We ran DFT-PBEsol on HfCr5Ga2 (P-4m2) (remark: without LO-TO splitting) and found that its highest zone-center phonon frequency is 346 cm⁻¹.
Experimentally, unstrained ZnO (P63mc) has a volume of 11.80 Å³/atom (diffraction). We ran DFT-r2SCAN on rock-salt zinc monoxide (Fm-3m, cubic) (biaxially strained by +0.75% in the (110) plane) and found that its volume is 10 Å³ per atom.
When monoclinic TiMoReS₆ (Cm, monoclinic) (1.5 GPa) is calculated with HISS, the density of states within about 0.2 eV of the Fermi level is 0.102 states/eV per atom.
When rhombohedral In₃Ga₄As₇ (R3m, rhombohedral) is calculated with PET-OMat-S+D3(BJ) (machine-learned potential), the elastic constant C44 is 25.12 GPa, the Poisson's ratio (Hill average) is 0.290, the Vickers hardness (empirical estimate) is 4.397 GPa, the longitudinal speed of sound in a polycrystal is 4.280 km/s, the transverse speed of sound in a polycrystal is 2.330 km/s and the elastic Debye temperature is 263.3 K.
We ran DFT-r2SCAN on trigonal YAgSeS (P3m1, trigonal) (biaxially strained by -0.5% in the (0001) plane) and found that its strain normal to the (0001) plane is 0.481 %.
We ran DFT-PBEsol on monoclinic Ba₂Bi₂O₂Te₃ (C2/m, monoclinic) and found that its bulk modulus is 36 GPa.
When tetragonal LaPtZnAl₂ (I4mm, tetragonal) is calculated with DFT-PBEsol, the formation energy is -0.8 eV per atom.
When tetragonal Ag₂Au₂SnSb (P4mm, tetragonal) is calculated with DFT-PBEsol, the bulk modulus is 102 GPa.
As measured, unstrained SnO (P4/nmm) has a band gap of 0.7 eV. When α-SnO (P4/nmm) (-1% uniaxial strain along [110]) is calculated with r²SCAN+D3(BJ), the calculated band gap is 0.0 eV.
We ran r²SCAN+rVV10 on monoclinic SnGe₃SeTe₃ (Pm, monoclinic) (-1.5% biaxial strain in (001), no Poisson relaxation) and found that its mean distance to the nearest neighbour is 2.693 Å, its shortest distance from Ge to its first shell of neighbours is 2.516 Å and its longest distance from Ge to its first shell of neighbours is 2.805 Å.
We ran r²SCAN0 on trigonal Sc₂InN₃ (P-3m1, trigonal) and found that its calculated band gap is 3.1 eV.
When Li3SbS4 (P-43m) is calculated with optB88-vdW, the lowest optical phonon at the zone centre (negative if imaginary) is 120.1 cm⁻¹.
When rhombohedral AlSiS (R-3m, rhombohedral) (biaxially strained by +0.75% in the (0001) plane) is calculated with r²SCAN+D3(BJ), the strain normal to the (0001) plane is -0.492 %.
We ran DFT-HSE06 on Cs2CdO2 (I4/mmm) (on the lattice of Rb2CdO2) and found that its calculated band gap is 3.0 eV.
When CsRb2KH4 (P4/mmm) (-3% biaxial strain in the (001) plane) is calculated with DFT-HSE06, the strain normal to the (001) plane is 1.158 %.
We ran optB88-vdW on triclinic Mg₅CdS₂Se₄ (P1, triclinic) and found that its hole mass (harmonic mean over directions) is 0.526 m_e.
When CdMg4SSe4 (I-4m2) is calculated with DFT-PBEsol, the lowest optical phonon at the zone centre (negative if imaginary) is 40.88 cm⁻¹, the mean electronic relative permittivity is 5.094, the long-wavelength refractive index (mean over directions) is 2.257 and the birefringence (extraordinary less ordinary index) is -0.018.
We ran DFT-r2SCAN on tetragonal LaOsSi₃ (I4mm, tetragonal) and found that its calculated band gap is 0.0 eV.
We ran r²SCAN+rVV10 on rhombohedral SrAg₂PbCl₆ (R-3, rhombohedral) and found that its volume is 28 Å³ per atom.
When hexagonal ScCo₃B₂ (P6/mmm, hexagonal) ([11-20] axis strained uniaxially by +3%) is calculated with DFT-PBEsol, the lowest optical phonon at the zone centre (negative if imaginary) is 150.4 cm⁻¹.
We ran DFT (LDA) on Ga2Al4P5As (P3m1) and found that its calculated band gap is 1.2 eV.
When cubic Ru₄Al₃Ge (Im-3m, cubic) is calculated with DFT (LDA), the longitudinal speed of sound in a polycrystal is 6.692 km/s, the transverse speed of sound in a polycrystal is 3.653 km/s and the elastic Debye temperature is 517.2 K.
We ran DFT-PBEsol on rhombohedral HfSnS₂ (R-3m, rhombohedral) and found that its resistivity times mean free path, ρλ (mean over directions) is 13.20 10⁻¹⁶ Ω m², its resistivity times mean free path, ρλ (in the basal plane) is 11.07 10⁻¹⁶ Ω m², its resistivity times mean free path, ρλ (along c) is 21.51 10⁻¹⁶ Ω m² and its Poisson's ratio (Hill average) is 0.347.
When Sr2Ag (I4/mmm) (on the lattice of Ba2Ag) is calculated with DFT-PBEsol, the resistivity at 300 K is 27 μΩ cm.
When cubic LaPt₃ (Pm-3m, cubic) is calculated with rSCAN (remark: doubtful), the mean Fermi velocity is 4.661 10⁵ m/s.
When monoclinic ZrTiZn₁₀ (C2/m, monoclinic) is calculated with DFT-r2SCAN, the mean distance from Ti to its 12 nearest neighbours is 2.777 Å and the mean distance from Zr to its 12 nearest neighbours is 2.826 Å.
When rhombohedral PbBi₂HfO₆ (R3, rhombohedral) is calculated with PET-OMat-S (machine-learned potential), the volume is 16 Å³ per atom.
When wolframite-type GaTaO4 (P2/c) (+2.4% biaxial strain in the (001) plane) is calculated with DFT-PBEsol, the volume is 11 Å³ per atom.
When rhombohedral stannic sulfide (SnS₂) (R-3m, rhombohedral) (biaxially strained by +0.8% in the (0001) plane) is calculated with PET-MAD-S 1.6+D3(BJ) (machine-learned potential), the energy relative to the unstrained cell is 1.500 meV/atom and the mean in-plane stress, positive in tension is 1.292 GPa.
We ran DFT-r2SCAN on cubic TlZnF₃ (Pm-3m, cubic) and found that its volume is 14 Å³ per atom.
When monoclinic RbKTl₂Br₃Cl (Pm, monoclinic) is calculated with DFT-r2SCAN (remark: doubtful), the hole mass (harmonic mean over directions) is 1.294 m_e.
We ran HSE06+D3 on tetragonal elemental nitrogen (N) (P4₂/mnm, tetragonal) (3 GPa) (remark: doubtful: two programs disagree under rVV10) and found that its lattice constant a is 3.595 Å, its shortest distance from N to its first shell of neighbours is 1.101 Å, its longest distance from N to its first shell of neighbours is 1.101 Å and its change in volume is -25.90 %.